formula & space group & case & method & remark & result & experiment \\
\hline
cubic ScAgPtZn & F$\bar{4}$3m, no. 216 & - & PET-OMat-S (machine-learned potential) & - & atomic volume 17.0 Å3/atom & - \\
monoclinic Ba$_{2}$LaLuPd$_{4}$P$_{4}$ & C2/m, no. 12 & - & r2SCAN & - & theoretical bandgap 0.00 eV & - \\
CaNiAgSi2 & F222 & - & HSE06 & - & average DOS within approximately ±0.4 eV of the Fermi level 0.382 states/eV per atom & - \\
SbAs5P6 & P31m & - & r2SCAN+D4 & - & average DOS within approximately ±0.4 eV of the Fermi level 0.109 states/eV per atom; E$_{mix}$ (ref. AsP and SbP, both P$\bar{3}$m1) 7.071 meV atom⁻¹ & - \\
α-PbO2-type titanium dioxide & - & - & CHGNet 0.3.0 (machine-learned potential) & - & atomic volume 10.6 Å3/atom & TiO2 (P42/mnm): volume 10.41 Å³/atom (diffraction) \\
cubic Sr$_{2}$TlTaO$_{6}$ & Fm$\bar{3}$m, no. 225 & - & r2SCAN+D3(BJ)-ATM & - & E$_{form}$ -2.64 eV atom⁻¹ & - \\
Cs2LiTlCl6 & Fm-3m & +1% biaxial strain in the (001) plane & HISS & - & theoretical bandgap 3.40 eV & - \\
trigonal ordered Sc$_{0.25}$Ga$_{0.25}$Al$_{0.5}$N & P3m1, no. 156 & - & r2SCAN & - & atomic volume 11.6 Å3/atom & - \\
orthorhombic ordered BaPdTe$_{0.75}$Se$_{0.25}$ & Imm2, no. 44 & biaxially strained by +3% in the (010) plane & r2SCAN & - & maximum first-shell bond length around tellurium 2.802 Å; strain perpendicular to the (010) plane -2.268 % & - \\
K2NaNbSe4 & I-42m & - & r2SCAN & - & E$_{form}$ -1.27 eV atom⁻¹ & - \\
monoclinic CaGe$_{3}$S$_{4}$ & Pm, no. 6 & +2.4% biaxial (010) strain at constant perpendicular cell length & r2SCANh & - & theoretical bandgap 1.25 eV & - \\
rhombohedral Pd$_{2}$CuSn$_{4}$ & R$\bar{3}$m, no. 166 & - & r2SCAN & - & length of lattice vector a 4.304 Å; lattice parameter c 27.21 Å; density 8.573 g/cm3; avg. NN distance r$_{NN}$ 2.674 Å; shortest bond length from Cu to its first coordination sphere 2.594 Å; maximum first-shell bond length around copper 2.779 Å & - \\
tetragonal Al$_{2}$Y & I4/mmm, no. 139 & at the lattice parameters of Mg$_{2}$Y & WC+SOC & - & average DOS within approximately ±0.2 eV of the Fermi level 0.908 states/eV per atom; mean Fermi velocity ⟨v$_{F}$⟩ 4.904 10⁵ m/s & - \\
tetragonal SrGaAlS$_{4}$ & P4/nbm, no. 125 & - & vdW-DF3-opt1 & - & effective mass of electrons 0.37 m_e & - \\
tetragonal NbPd & P4/nmm, no. 129 & - & r2SCAN & - & lowest optical-branch frequency at the BZ center (negative for an imaginary mode) 132.9 cm-1 & - \\
SnSi4O9 & C2 & - & r2SCAN & without LO-TO splitting & top zone-centre optical mode 1105 cm-1 & - \\
monoclinic ordered WSe$_{0.25}$Te$_{1.75}$ & Cm, no. 8 & - & r2SCAN+rVV10 & - & E$_{form}$ -0.14 eV atom⁻¹ & - \\
monoclinic CsHSe & P2$_{1}$/m, no. 11 & - & HSE06 & - & atomic volume 35.1 Å3/atom & - \\
orthorhombic La$_{2}$Co$_{4}$Bi$_{3}$As & Amm2, no. 38 & - & HSE06 & doubtful: the cell isn't fully relaxed & theoretical bandgap 0.00 eV & - \\
tetragonal Zr$_{8}$Co$_{2}$NiPt & P422, no. 89 & - & HSE06 & - & E$_{form}$ -0.29 eV atom⁻¹ & - \\
orthorhombic ordered Al$_{1.5}$Ga$_{0.5}$CO & Fmm2, no. 42 & - & PET-OMAD-S (machine-learned potential) & - & atomic volume 11.4 Å3/atom & - \\
hexagonal SnPt$_{3}$Ge$_{2}$ & P6/mmm, no. 191 & at the lattice parameters of SnCo$_{3}$Ge$_{2}$ & PBEsol & - & lowest optical-branch frequency at the BZ center (negative for an imaginary mode) -101.1 cm-1 & - \\
rhombohedral KY$_{2}$FeO$_{6}$ & R$\bar{3}$, no. 148 & - & r2SCAN & without LO-TO splitting & top zone-centre optical mode 689 cm-1 & - \\
orthorhombic Al$_{3}$BSb$_{3}$As & Amm2, no. 38 & - & mBJ & - & hole effective mass (harmonic mean over directions) 0.218 m_e & - \\